DFT results

Calculations on hexagonal Re₃Ta (space group P6₃/mmc) (NM calculation) with r²SCAN yield an energy of formation of 0.12 eV/atom. With r²SCAN, we obtain for Y3Fe9Co2B4 (space group P6/mmm) an energy of formation of -0.21 eV/atom. With r²SCAN+U, we obtain for BiNiO3 (space group Pm) an energy of formation of -1.18 eV/atom. Calculations on monoclinic FeCuOF₃ (space group C2/m) with r²SCAN+U yield an energy of formation of -1.97 eV/atom. Calculations on cubic NdLi (space group Pm3̄m) with r²SCAN yield an energy of formation of 0.14 eV/atom. With r²SCAN, we obtain for tetragonal BeZr₂SiSb₂ (space group P4̄m2) an energy of formation of -0.30 eV/atom. Measurements on FePO4 (phase not stated) find a formation enthalpy of -2.2413 eV/atom (298 K). Calculations on orthorhombic FePO₄ (space group C222₁) with r²SCAN+U yield an energy of formation of -2.17 eV/atom. Calculations on tetragonal OsLi₄O₅ (space group I4/m) with r²SCAN yield an energy of formation of -1.82 eV/atom. Calculations on monoclinic Mo₆AgTe₆ (space group C2/m) with PBE yield an energy of formation of -0.22 eV/atom. Calculations on BeUN2 (space group P4/mmm) with r²SCAN yield an energy of formation of -1.19 eV/atom. With r²SCAN, we obtain for rhombohedral Al₂TlKO₄ (space group R3) an energy of formation of -2.57 eV/atom. Calculations on Tm2Ir3Cu (space group R-3m) with PBEsol yield an energy of formation of -0.70 eV/atom. Calculations on anti-Ruddlesden–Popper Ba4As2O (space group I4/mmm) with r²SCAN yield an energy of formation of -1.77 eV/atom. With r²SCAN, we obtain for tetragonal Rh₂PtO₄ (space group P4₂/mmc) an energy of formation of -0.67 eV/atom. In the lab, BiOBr (P4/nmm) shows a formation enthalpy of -297 kJ/mol. Calculations on monoclinic BiOBr (space group C2/m) with PBE yield an energy of formation of -1.06 eV/atom. Calculations on V5SnB2 (space group I4/mcm) with r²SCAN yield an energy of formation of -0.42 eV/atom. Calculations on tetragonal GaNi₆Tc (space group P4/mmm) with PBEsol yield an energy of formation of -0.15 eV/atom. With r²SCAN+U+rVV10, we obtain for rhombohedral WCoCl₅ (space group R3m) an energy of formation of -0.97 eV/atom. Calculations on K3AuHg2Pb2 (space group C2/m) with r²SCAN+rVV10 yield an energy of formation of -0.25 eV/atom. Calculations on tetragonal Pt₂FeLi (space group I4/mmm) with r²SCAN yield an energy of formation of -0.50 eV/atom. Calculations on monoclinic ordered Rb₀.₂Li₀.₈Br (space group P2₁) with PBE yield an energy of formation of -1.59 eV/atom. With PBE, we obtain for tetragonal InCuI₄ (space group I4̄) an energy of formation of -0.42 eV/atom. With PBE, we obtain for tetragonal SnMn₃Ca₃Ge₂ (space group P4/nmm) an energy of formation of -0.36 eV/atom. Calculations on rhombohedral Au₂CsAs (space group R3̄m) with r²SCAN yield an energy of formation of -0.42 eV/atom. Calculations on orthorhombic In₄Pt₂Y₃La₂ (space group Pbam) with r²SCAN yield an energy of formation of -0.93 eV/atom. In experiments on IrS2 (Pnma), the formation enthalpy is -138 kJ/mol. With r²SCAN, we obtain for IrS2 (space group Fd-3m) an energy of formation of -0.31 eV/atom. Calculations on Ta4Re3Cu (space group Im-3m) with PBE yield an energy of formation of -0.26 eV/atom. Calculations on UCuPO (space group P4/nmm) with r²SCAN yield an energy of formation of -1.86 eV/atom. With r²SCAN, we obtain for orthorhombic OsMoSi (space group Pnma) (NM calculation) an energy of formation of -0.27 eV/atom. With r²SCAN, we obtain for orthorhombic CoFeP (space group Pnma) an energy of formation of -0.43 eV/atom. With r²SCAN, we obtain for orthorhombic Cu₃Cs₃Se₄ (space group Immm) an energy of formation of -0.75 eV/atom. In experiments on GaMnNi2 (Fm-3m), the formation enthalpy is -119 kJ/mol (give or take 0.04, by high-temperature direct reaction calorimetry). Calculations on tetragonal GaMnNi₂ (space group I4/mmm) with r²SCAN yield an energy of formation of -0.39 eV/atom.